compound	space group	system	theory	result	expt.
KTaN2	Fd-3m	-	hybrid DFT (HSE06)	calculated electronic band gap 2.4 eV	KTaN2 (Pbca): band gap 2.5 eV (powder, diffuse reflectance)
RaNiCl₆	R3̄m, #166	in the unit cell of RaPdCl₆	DFT-PBEsol	modulus of rigidity (Hill average) 4.21 GPa; modulus of elasticity (Hill average) 11.61 GPa; elastic tensor component C11 17.76 GPa; elastic tensor component C12 10.33 GPa; elastic tensor component C13 11.72 GPa; elastic tensor component C33 59.51 GPa	-